First-principles data

Formula; Symmetry; System; Method; Remark; Result; observed
2H-tungsten ditelluride; -; -0.8% uniaxial strain along [0001]; rVV10; without LO-TO splitting; top optical phonon 231 cm⁻¹; -
Nb2Mo4IrAl; Pm; -; HSE06 hybrid DFT; -; theoretical band gap 0.0 eV; -
Cu2InGaSe4; I-42m; -; r2SCAN meta-GGA; -; "density 5.632 g/cm³; mean distance to the nearest neighbour 2.441 Å; lattice constant a 5.709 Å; lattice constant c 11.36 Å; mean distance from the Se site to its 4 nearest neighbours 2.471 Å"; -
La4S2TeSeH4; C2/m; -; DFT-LDA; -; "hole mass (harmonic mean over directions) 0.547 m_e; energy of mixing from La2SSeH2 and La2STeH2 in the P-3m1 structure 11.84 meV/atom"; -
BaRuTe; P-6m2; -; HSE06 hybrid DFT; -; theoretical band gap 0.0 eV; -
Ca3W2N6; I4/mmm; -; optB88-vdW; doubtful: it includes the strain energy of another functional's geometry; energy of formation -1.2 eV per atom; -
MgLa2GeO6; R-3; at 5 GPa; PET-OMAD-S (machine-learned potential); -; lowest optical phonon at the zone centre (negative if imaginary) 101.3 cm⁻¹; -
alpha-arsenic telluride; C2/m; +1% biaxial strain in the (001) plane; HSE06+D3; -; volume 29 Å³ per atom; unstrained As2Te3 (C2/m): volume 28.47 Å³/atom (diffraction)
CuO (cupric oxide); P42/mmc; -0.8% uniaxial strain along [100]; r2SCAN meta-GGA; -; volume 11 Å³ per atom; unstrained CuO (C2/c): volume 10.11 Å³/atom (diffraction)
VCuPd2; P4/mmm; -; LDA (VWN); doubtful: it includes the strain energy of another functional's geometry; energy of mixing from VCu3 and VPd3 in the P4/mmm structure -76.35 meV/atom; -
MgCdZn2S4; I-4; -; r2SCAN+D3(BJ); -; "hole mass (harmonic mean over directions) 0.472 m_e; highest zone-centre vibration of the computed cell 354.6 cm⁻¹; energy of mixing from CdZnS2 and MgZnS2 in the I-42d structure 0.235 meV/atom"; -
Ag3Al5; Amm2; -; HISS; -; theoretical band gap 0.0 eV; -
CdZnSeTe; P3m1; -; PET-OMat-S (machine-learned potential); -; lowest optical phonon at the zone centre (negative if imaginary) 17.76 cm⁻¹; -
L10 VPt; -; +1.5% biaxial strain in the (100) plane; DFT-LDA; -; lowest optical phonon at the zone centre (negative if imaginary) 163.0 cm⁻¹; -
SrTiSi2O7; Cmcm; +1.5% uniaxial strain along [001], other dimensions held; DFT (PBEsol); -; "lowest optical phonon at the zone centre (negative if imaginary) 63.30 cm⁻¹; mean electronic relative permittivity 3.296; long-wavelength refractive index (mean over directions) 1.815"; -
ScInAl2N4; P2/m; -; r2SCAN meta-GGA; -; "shortest distance from In to its first shell of neighbours 2.250 Å; longest distance from In to its first shell of neighbours 2.270 Å"; -
LaCuSb; P-6m2; -; DFT (PBEsol); without LO-TO splitting; top optical phonon 221 cm⁻¹; -
ZrTiV2Si2; P4mm; -; vdW-DF-cx; -; density of states within about 0.2 eV of the Fermi level 0.513 states/eV per atom; -
Mg3V2O8 (magnesium orthovanadate); Cmce; -; HSE06 hybrid DFT; -; theoretical band gap 5.0 eV; optical gap 3.85 eV (fundamental absorption boundary, optical absorption)
Co2SnGe2; P-3m1; -; PET-OMat-S (machine-learned potential); -; energy of formation -0.1 eV per atom; -
WMoRuNi; Pmmm; -; DFT (PBEsol); -; "Poisson's ratio (Hill average) 0.305; longitudinal speed of sound in a polycrystal 5.952 km/s; transverse speed of sound in a polycrystal 3.150 km/s; elastic Debye temperature 439.0 K"; -
Ca2Sn3O8; C2/m; +2% uniaxial strain along [010], other dimensions held; r2SCAN meta-GGA; -; static permittivity 9; -
TiNb5C3; R3; -; SevenNet-0 (machine-learned potential); -; energy of formation -0.6 eV per atom; -
Na4Ag2PSb; Amm2; -; HSE12s; -; "theoretical smallest direct gap 1.162 eV; hole mass (harmonic mean over directions) 0.498 m_e"; -
Lu6TeS12; R-3; -; r2SCAN+SOC; doubtful: it includes the strain energy of another functional's geometry; energy of formation -1.7 eV per atom; -
Ti3Nb2AlRu6; C2/m; -; DFT (PBEsol); -; "density of states within about 0.4 eV of the Fermi level 0.469 states/eV per atom; shear modulus (Hill average) 116.3 GPa; Young's modulus (Hill average) 300.9 GPa; highest zone-centre vibration of the computed cell 330.3 cm⁻¹; energy of mixing from TiNbRu2 and TiAlRu2 in the P4/mmm structure -61.86 meV/atom; Poisson's ratio (Hill average) 0.293"; -
WPd2; Immm; +3% biaxial strain in the (001) plane; DFT (PBEsol); -; "density of states within about 0.2 eV of the Fermi level 0.591 states/eV per atom; mean Fermi velocity 5.042 10⁵ m/s; energy relative to the unstrained cell 40.35 meV/atom; mean in-plane stress, positive in tension 13.98 GPa"; -
L21 MnFe2Si; -; +1.5% uniaxial strain along [001]; r2SCAN meta-GGA; -; volume 11 Å³ per atom; unstrained MnFe2Si (Fm-3m): volume 10.92 Å³/atom (diffraction)
Ta2NbWRu2; Cmmm; -3% uniaxial strain along [001]; r2SCAN+SOC; -; theoretical band gap 0.0 eV; -
LaPt3; Pm-3m; -; rSCAN; -; density of states within about 0.2 eV of the Fermi level 0.544 states/eV per atom; -
HfPdCoSi2; I-4m2; -; r2SCAN meta-GGA; -; "resistivity from phonons at 300 K (in the basal plane) 39.87 μΩ cm; resistivity from phonons at 300 K (along c) 12.14 μΩ cm; electron-phonon coupling constant λ 0.352; electrons' mean free path at 300 K 6.513 nm"; -
Ag4Co; I4/m; -; r2SCAN meta-GGA; -; volume 16 Å³ per atom; -